DFT results

Within PBEsol, SrPtAs2 (P2/m) is found to have an a-axis lattice constant of 4.736 Å, a lattice parameter b of 4.031 Å, a lattice parameter c of 4.877 Å, a theoretical density of 7.848 g/cc, an average nearest-neighbor distance of 2.630 Å and a conventional-cell β of 100.6 degrees.

TePI (P3m1) was studied in LDA (remark: doubtful), where its conduction-band effective mass equals 0.19 m_0.

Within r2SCAN, Nb3Ta2Mo2 (R-3m) (at the lattice parameters of Nb3W2Mo2) is found to have an average nearest-neighbor distance of 2.720 Å and a Ta-site bond length averaged over the 14 nearest neighbours of 2.967 Å.

Cd2SnGeAs4 (I-4) was studied in LDA, where its volume per atom equals 26 Å3/atom.

Within r²SCAN+D3(BJ)+SOC, Hf4InB2P (P-6m2) is found to have a N(E) within ~0.2 eV of EF of 0.471 states/eV per atom.

NaBiHf2O6 (R3) was studied in r²SCAN+D3(BJ)-ATM (remark: doubtful: it includes the strain energy of another functional's geometry), where its E_form equals -2.9 eV per atom.

V2AuCu (P4/mmm) was studied in r2SCAN, where its E_form equals 0.1 eV per atom.

Within r2SCAN, W4Cr (I4/m) is found to have a N(E) within ~0.2 eV of EF of 0.479 states/eV per atom.

Within r²SCAN+D3(BJ), Cd4STe3 (Amm2) is found to have an E_form of -0.6 eV per atom.

Within r2SCAN, PdNi3Si4 (Amm2) ((100)-plane biaxial strain: +2%, cell clamped out of plane) is found to have an average nearest-neighbor distance of 2.372 Å, a shortest Si–neighbor distance in the first coordination shell of 2.359 Å and a distance from Si to its farthest first-shell neighbor of 2.957 Å.

Within r2SCAN, InGaAlAs3 (C2221) is found to have a volume per atom of 25 Å3/atom.

Within SOGGA, Sr2HgP2 (I4/mmm) is found to have a frequency of the lowest Γ-point optical mode (negative values denote imaginary frequencies) of 44.01 cm^-1.

Within HSE06, BaAg3Ge (I4mm) is found to have a bulk modulus K of 52 GPa.

Within PBEsol, AgCu2SbTe4 (I-42m) is found to have an elastic stiffness constant C33 of 68.33 GPa, an elastic stiffness constant C44 of 22.60 GPa, a Poisson's ratio from the Hill-averaged bulk and shear moduli of 0.358, an aggregate compressional wave velocity VP of 3.490 km/s, a speed of sound (shear waves, polycrystal) of 1.641 km/s and a Debye characteristic temperature from elastic data of 179.6 K.

lithium zinc bromide (Li2ZnBr4) (P-42m) was studied in PBEsol, where its static relative permittivity equals 5.

SrBi2HfO6 (R3) (under 4 GPa) was studied in r²SCAN+D3(BJ), where its static relative permittivity equals 34.

NbAl (Fd-3m) (at the lattice parameters of WAl) was studied in r2SCAN (remark: doubtful: two programs disagree under PBEsol), where its ρ(300 K) equals 17 uOhm cm.

LaHfNbO6 (P-31c) (biaxially strained by +1% in the (0001) plane) was studied in r2SCAN, where its E(ε) − E(0) equals 2.651 meV per atom and its average in-plane stress (σxx + σyy)/2 (tensile > 0) equals 2.954 GPa.

TaAlCu4 (F-43m) was studied in PBEsol, where its volume per atom equals 13 Å3/atom.

Within MACE-MPA-0 (machine-learned potential), indium phosphate (InPO4) (I-4) is found to have a frequency of the lowest Γ-point optical mode (negative values denote imaginary frequencies) of 102.1 cm^-1.

Within r2SCAN, silver aluminum telluride (AgAlTe2) (R-3m) is found to have a theoretical density of 5.405 g/cc, an average nearest-neighbor distance of 2.675 Å, an a-axis lattice constant of 4.095 Å, a lattice parameter c of 24.76 Å and a Te-site bond length averaged over the 4 nearest neighbours of 2.755 Å.

Within r2SCAN, Li2LaScTe4 (P2/m) is found to have a Sc-site bond length averaged over the 6 nearest neighbours of 2.995 Å.

Ba3P2O2Se6 (P-3m1) (biaxially strained by -1.5% in the (0001) plane) was studied in PET-OMat-S (machine-learned potential), where its E(ε) − E(0) equals 1.862 meV per atom and its average in-plane stress (σxx + σyy)/2 (tensile > 0) equals -0.715 GPa.

In experiments on unstrained ScNi5 (P6/mmm), the volume is 12.34 Å³/atom (diffraction). Within HSE06, ScNi5 (F-43m) (+0.8% biaxial strain in the (111) plane) is found to have a volume per atom of 12 Å3/atom.